Simulation summary

Al₂SeS, ultrathin sheet, two layers, parallel, Se over S
functional: BLYP+D3
remark: doubtful
ionisation energy: 5.48 eV

Co₂Zn₂O₂TeSe (P3m1), 2 + 2 superlattice
functional: PBEsol
density: 6.156 g cm⁻³
average distance from each atom to its closest neighbor: 2.083 Å
lattice parameter a: 3.498 Å
lattice parameter c: 24.81 Å
mean bond length at the Te site for 4-fold coordination: 2.596 Å
mean bond length at the Se site for 4-fold coordination: 2.369 Å

TiSe2, sheet, two layers, parallel, Se over Se
functional: WC
calculated band gap: 0.24 eV

TiSi2C3 (P63mc)
functional: PBEsol
hole eff. mass (directional harmonic avg.): 0.782 m0

Sb2SeTe2, sheet, two layers, turned 180°, Se over Te
functional: PBE+D3(BJ)
calculated band gap: 0.35 eV

MnCoPt3Ni3 (Pmmm), 2 + 2 superlattice
functional: PBEsol
cell volume per atom: 12.5 Å3/atom

ZrTiSe₄ (P3̄m1), 1 + 1 superlattice
functional: PBE+D3(BJ)
cell volume per atom: 22.2 Å3/atom
lab value: ZrTiSe4 (P2/m): volume 23.13 Å³/atom (diffraction)

CdBr₂, ultrathin sheet, two layers, turned 180°, Br over a deeper Br
functional: HSEsol
calculated band gap: 4.21 eV

YLuO3 (P-3m1), 2 + 2 superlattice
functional: MACE-MPA-0 (machine-learned potential)
formation enthalpy: -3.70 eV atom⁻¹

CdMgZn₂Se₂S₂ (Cmm2), 1 + 1 superlattice
functional: PBE
density: 4.230 g cm⁻³
average distance from each atom to its closest neighbor: 2.449 Å
lattice parameter a: 8.081 Å
unit cell dimension b: 8.166 Å
lattice parameter c: 5.825 Å
mean bond length at the Se site for 4-fold coordination: 2.545 Å

InGaSb₂ (P3m1), 3 + 3 superlattice
functional: PET-OMat-S (machine-learned potential)
cell volume per atom: 33.3 Å3/atom

Bi₂Se₃, ultrathin sheet, two layers, parallel, Se over a deeper Se
functional: PBE+D3(BJ)
CBM depth below vacuum: 5.06 eV

TaWSi₂C₄ (I4̄), 1 + 1 superlattice
functional: LDA
remark: doubtful: it includes the strain energy of another functional's geometry
formation enthalpy: 0.30 eV atom⁻¹

AgAuCu₂Sn₂ (I4mm), 1 + 1 superlattice
functional: PBEsol
electronic DOS in a window of about ±0.4 eV centered on the Fermi energy: 0.323 states/eV per atom

Au₃CuSb₄ (P2/m)
functional: r²SCAN
formation enthalpy: 0.01 eV atom⁻¹

Hf₄CN (I4̄m2)
functional: PBEsol
density: 12.97 g cm⁻³
average distance from each atom to its closest neighbor: 2.226 Å
lattice parameter a: 4.487 Å
lattice parameter c: 9.409 Å
mean bond length at the Hf site for 3-fold coordination: 2.240 Å

NbS2, sheet, two layers, turned 180°, S over S
functional: rev-vdW-DF2
workfunction: 6.29 eV

NbMoSSe₃ (Pmm2)
functional: r²SCAN
electronic DOS in a window of about ±0.4 eV centered on the Fermi energy: 0.419 states/eV per atom

Zn₄S₂TeSe (P4̄m2), 2 + 2 superlattice
functional: PBE
conduction-band effective mass: 0.14 m0

Ag₂AuAs (Cmcm)
functional: PBE
formation enthalpy: 0.03 eV atom⁻¹

CsLuScCAs (P4mm), 2 + 2 superlattice
functional: PBEsol
remark: doubtful
conduction-band effective mass: 2.06 m0

W6ReMo (P2/m), 2 + 2 superlattice
functional: revPBE
remark: doubtful: it includes the strain energy of another functional's geometry
formation enthalpy: 0.05 eV atom⁻¹

HfTiNb₂C₂N₂ (P3m1), 2 + 2 superlattice
functional: PET-OMAD-S (machine-learned potential)
formation enthalpy: -1.17 eV atom⁻¹

NbPbS2 (P63/mmc)
functional: SCAN
electronic DOS in a window of about ±0.4 eV centered on the Fermi energy: 0.324 states/eV per atom